Calculated properties

1. BaPd2P2 in P4/mmm, at 1 GPa: CHGNet 0.3.0 (machine-learned potential) cell volume per atom 21.2 Å³/atom
2. Si2CGe in P3m1, +3% biaxial strain in the (0001) plane: r2SCAN mean density of states in a window of roughly ±0.2 eV centred on E_F 0.078 states/eV per atom
3. zirconium tetrachloride in P2/c: HSE06 calculated direct band gap 4.827 eV
4. TaRhCo2 in P4/mmm, -0.75% biaxial strain in the (100) plane: PBEsol lowest zone-centre optic mode frequency (negative when imaginary) 142.6 1/cm
5. MnNi3GaSi in Pmma: PBE E_f -0.36 eV atom⁻¹
6. TiSi2O6 in C222: PBE volumetric mass density 2.308 g/cm3, mean nearest-neighbour distance 1.650 angstrom, unit-cell parameter a 5.179 angstrom, length of lattice vector b 9.491 angstrom, lattice parameter c 5.856 angstrom, average of the 4 shortest interatomic distances from the Ti site 1.814 angstrom
7. ZnPtF6 in R-3: vdW-DF-cx m_e* 2.99 mₑ
8. K2AgTaS4 in Fddd: revPBE cell volume per atom 31.2 Å³/atom [lab value: volume = 27.69 Å³/atom (diffraction)]
9. alpha-cristobalite silica, ε = -1.5% along [001], all other strain components zero: HSE06@PBE calculated direct band gap 7.333 eV [lab value: unstrained SiO2 (P42/mnm): optical gap = 8.75 eV (single crystal, 290 K, optical absorption threshold)]
10. Ge5SiN8 in I-4, (001)-plane biaxial strain: -1.2%: PBE0@PBE calculated direct band gap 4.669 eV
11. TiNbSe4 in Cmmm: PBEsol cell volume per atom 22.3 Å³/atom
12. HfZrGeO6 in P3m1: PBE E_f -2.54 eV atom⁻¹
13. cubic Laves phase LuAl2 in Fd-3m, lattice fixed to that of ScAl2: PET-OMat-S (machine-learned potential) (remark: without LO-TO splitting) maximum zone-center phonon frequency (no LO-TO splitting) 460 1/cm
14. CoCuAl2 in Pmc21: PBEsol cell volume per atom 12.3 Å³/atom
15. ZrTi3O8 in P2: GFN1-xTB (tight binding) cell volume per atom 9.7 Å³/atom
16. Co4Ge7Si in C2, +1.5% strain applied along the [100] axis: PBE largest Si–ligand distance in the first coordination shell 2.427 angstrom, ⟨ε_⊥⟩ -0.365 %